NbIrNiAl (space group F4̄3m, no. 216); PET-OMat-S (machine-learned potential) (remark: without LO-TO splitting); highest Γ-point phonon frequency 276 cm-1
Mg2Cd3ZnS6 (space group C222); PBEsol (remark: without LO-TO splitting); highest Γ-point phonon frequency 358 cm-1
CsAuC₂ (space group P4/mmm, no. 123); PBEsol (remark: without LO-TO splitting); highest Γ-point phonon frequency 1993 cm-1 [experiment: highest zone-centre phonon = 1993 cm⁻¹ (powder, Raman)]
TaNb3 (space group P4/nmm); SevenNet-0 (machine-learned potential) (remark: without LO-TO splitting); highest Γ-point phonon frequency 144 cm-1
WNb4 (space group C2/m); PET-OMAD-S (machine-learned potential) (remark: without LO-TO splitting); highest Γ-point phonon frequency 195 cm-1
Ir₄Ga₄AlB (space group C2/m, no. 12); PET-OMAD-S (machine-learned potential) (remark: without LO-TO splitting); highest Γ-point phonon frequency 718 cm-1
Ta₄ZrNbW₂Co₄ (space group Amm2, no. 38), ε_biax = +1.5% in the (001) plane, all other strains zero; PBEsol (remark: without LO-TO splitting); highest Γ-point phonon frequency 314 cm-1
Be2Cd3STe4 (space group R3m); PBEsol (remark: without LO-TO splitting); highest Γ-point phonon frequency 502 cm-1
PtNi (space group R3̄m, no. 166), -1% isotropic strain within the (112̄0) plane; r2SCAN (remark: without LO-TO splitting); highest Γ-point phonon frequency 244 cm-1
Zr₂Co (space group I4/mmm, no. 139), lattice parameters set to Ti₂Co values; PET-OMat-S (machine-learned potential) (remark: without LO-TO splitting); highest Γ-point phonon frequency 296 cm-1
AuCu₄Ag (space group F4̄3m, no. 216); HSE06 (remark: without LO-TO splitting); highest Γ-point phonon frequency 310 cm-1
TaAl (space group P21/m); r2SCAN (remark: without LO-TO splitting); highest Γ-point phonon frequency 358 cm-1
BeCuGaSe₃ (space group Cm, no. 8); r2SCAN (remark: without LO-TO splitting); highest Γ-point phonon frequency 511 cm-1
K₂CdHgSb₂ (space group P6̄m2, no. 187); PBEsol (remark: without LO-TO splitting); highest Γ-point phonon frequency 166 cm-1
ScSbNi₂O₆ (space group R3, no. 146), ε_biax = -1.5% in the (112̄0) plane, all other strains zero; r2SCAN (remark: not the ground state; without LO-TO splitting); highest Γ-point phonon frequency 729 cm-1 [experiment: unstrained ScSbNi2O6 (R3): highest zone-centre phonon = 723 cm⁻¹ (polycrystal, unpolarised Raman)]
CdZnSe₂ (space group Cm, no. 8); PBEsol (remark: without LO-TO splitting); highest Γ-point phonon frequency 215 cm-1
CaLaPtCu (space group Amm2, no. 38); SevenNet-0 (machine-learned potential) (remark: without LO-TO splitting); highest Γ-point phonon frequency 149 cm-1
Mg₄SnTe₅ (space group Immm, no. 71); r2SCAN (remark: without LO-TO splitting); highest Γ-point phonon frequency 236 cm-1
cubic InN; r2SCAN (remark: without LO-TO splitting); highest Γ-point phonon frequency 459 cm-1 [experiment: InN (F-43m): highest zone-centre phonon = 457 cm⁻¹ (film, Raman scattering)]
NiCd (space group Pnma, no. 62); PBEsol (remark: without LO-TO splitting); highest Γ-point phonon frequency 217 cm-1
TaAsO₅ (space group P4/nmm, no. 129), uniaxial strain ∥ [110]: -3.6%; r2SCAN (remark: without LO-TO splitting); highest Γ-point phonon frequency 1038 cm-1
WRu₂Ag (space group Ama2, no. 40); MACE-MPA-0 (machine-learned potential) (remark: without LO-TO splitting); highest Γ-point phonon frequency 213 cm-1
Pd₃PtPb₄ (space group Pm, no. 6), lattice parameters set to Pd₃PtSn₄ values; r2SCAN (remark: without LO-TO splitting); highest Γ-point phonon frequency 174 cm-1
Bi₂O₃ (space group R3̄c, no. 167); r2SCAN (remark: without LO-TO splitting); highest Γ-point phonon frequency 534 cm-1